{"formula": "GaPSiTe", "sg": "P3m1", "xc": "HSE06+D3(BJ)", "calculated band gap [eV]": 0.78}
{"formula": "CdNSe3", "sg": "R-3", "xc": "TASK", "DOS near E_F (about ±0.4 eV) [states/eV per atom]": 0.177}
{"formula": "Ca4ZnO5", "sg": "I4", "case": "+5.4% shear strain between [001] and [110]", "xc": "PBEsol", "calculated band gap [eV]": 3.18}
{"formula": "NaLi3Be2S4", "sg": "Cm", "case": "at 8 GPa", "xc": "HSE06", "calculated band gap [eV]": 5.15}
{"formula": "PbTiF6", "sg": "Fm-3m", "xc": "r2SCAN", "volume per atom [Å³/atom]": 20.2}
{"formula": "LuH2S2Cl", "sg": "P21/m", "xc": "MGGAC", "remark": "doubtful", "direction-averaged hole mass m_h (harmonic mean) [m0]": 0.926}
{"formula": "IrCuAl6", "sg": "P4/mmm", "xc": "PBEsol", "volume per atom [Å³/atom]": 14.4}
{"formula": "MnCo2Ge", "sg": "Fm-3m", "experiment": "ordered moment = 3.25 μB (for Mn, XMCD)", "xc": "LDA", "DOS near E_F (about ±0.2 eV) [states/eV per atom]": 0.352, "mean carrier speed at the Fermi energy [10⁵ m/s]": 4.692, "spin polarization around the Fermi energy [%]": 81.02, "highest spin magnetic moment among all atomic sites [μB]": 2.895}
{"formula": "CsSnCO3F", "sg": "P-6m2", "xc": "DD-r2SCANH", "calculated band gap [eV]": 4.79}
{"formula": "Rh2In3", "sg": "P-3m1", "case": "-2.4% uniaxial strain along [0001]", "xc": "PET-OMat-S (machine-learned potential)", "minimum optical phonon frequency ω_min at the Γ point (imaginary modes negative) [cm-1]": 101.6}
{"formula": "CaMg2Cd3", "sg": "P4/mmm", "xc": "optPBE-vdW", "formation energy [eV atom⁻¹]": -0.22}
{"formula": "Zr2Fe2Al", "sg": "Immm", "case": "-3% uniaxial strain along [100]", "xc": "PBEsol", "DOS near E_F (about ±0.2 eV) [states/eV per atom]": 0.783, "E_strain [meV per atom]": 5.615, "stress along the uniaxial loading direction (positive for tension) [GPa]": -3.615}
{"formula": "Au2InSn7", "sg": "P1", "xc": "HISS", "volume per atom [Å³/atom]": 24.9}
{"formula": "ScMo5", "sg": "C2/m", "xc": "r2SCAN", "minimum optical phonon frequency ω_min at the Γ point (imaginary modes negative) [cm-1]": 143.9}
{"formula": "Ta5Pd2", "sg": "I4/mmm", "case": "+1.6% biaxial strain in the (001) plane", "xc": "EAM (force field)", "remark": "without LO-TO splitting", "highest optical phonon frequency at Γ [cm-1]": 156}
{"formula": "SrMg2AuGa", "sg": "I4mm", "xc": "r2SCAN", "calculated band gap [eV]": 0.00}
{"formula": "YScP", "sg": "I4/mmm", "xc": "r2SCAN", "volume per atom [Å³/atom]": 21.0}
{"formula": "Na4AuBr2Cl", "sg": "P2/m", "xc": "r2SCAN+D4", "formation energy [eV atom⁻¹]": -1.50}
{"formula": "MgLa2GeO6", "sg": "R-3", "xc": "HSE06", "calculated band gap [eV]": 6.14}
{"formula": "BaAu2O4", "sg": "I41/a", "case": "-1.2% uniaxial strain along [001]", "xc": "r2SCAN+D3(BJ)-ATM", "calculated band gap [eV]": 1.92}
{"formula": "Ga3AlN3Sb", "sg": "Cm", "case": "+1.2% biaxial strain in the (001) plane", "xc": "HSE06", "E_strain [meV per atom]": 2.245, "average of the two in-plane principal stresses (tension taken as positive) [GPa]": 2.056}
{"formula": "CdPb5S2Se4", "sg": "P1", "case": "on the lattice of CdHg5S2Se4", "xc": "HISS+SOC", "calculated E_g^dir [eV]": 0.770}
{"formula": "C40 chromium disilicide", "case": "+4.5% uniaxial strain along [11-20], other dimensions held", "experiment": "unstrained CrSi2 (P6422): highest zone-centre phonon = 456 cm⁻¹ (single crystal, 295 K, circularly polarised Raman)", "xc": "MACE-MPA-0 (machine-learned potential)", "remark": "without LO-TO splitting", "highest optical phonon frequency at Γ [cm-1]": 397}
{"formula": "LuAgSSe", "sg": "R-3m", "xc": "PBEsol", "remark": "without LO-TO splitting", "highest optical phonon frequency at Γ [cm-1]": 294}
{"formula": "Zn3CdAl2P2N8", "sg": "P1", "xc": "PET-MAD-S 1.6 (machine-learned potential)", "bulk modulus K [GPa]": 185}
{"formula": "Mg2SiO4", "sg": "Fd-3m", "experiment": "formation enthalpy = -2127 kJ/mol, or -3.1492 eV/atom (ringwoodite, 298 K)", "xc": "LDA", "remark": "doubtful: it includes the strain energy of another functional's geometry", "formation energy [eV atom⁻¹]": -3.19}
{"formula": "Ni2In3", "sg": "P-3m1", "xc": "WC", "calculated band gap [eV]": 0.00}
{"formula": "lithium metastannate", "sg": "Cmmm", "case": "-1.2% uniaxial strain along [100]", "xc": "PBEsol", "remark": "without LO-TO splitting", "highest optical phonon frequency at Γ [cm-1]": 639}
{"formula": "Li2InAlSe3S", "sg": "Cm", "xc": "PBEsol", "volume per atom [Å³/atom]": 23.2}
{"formula": "MgNb2B6", "sg": "P6/mmm", "xc": "MS2", "remark": "doubtful: it includes the strain energy of another functional's geometry", "formation energy [eV atom⁻¹]": -0.59}
{"formula": "lithium aluminum disulfide", "sg": "P3m1", "xc": "r2SCAN", "formation energy [eV atom⁻¹]": -1.39}
{"formula": "LaPrSc2Pt4Zn2", "sg": "C222", "xc": "r2SCAN", "volume per atom [Å³/atom]": 20.7}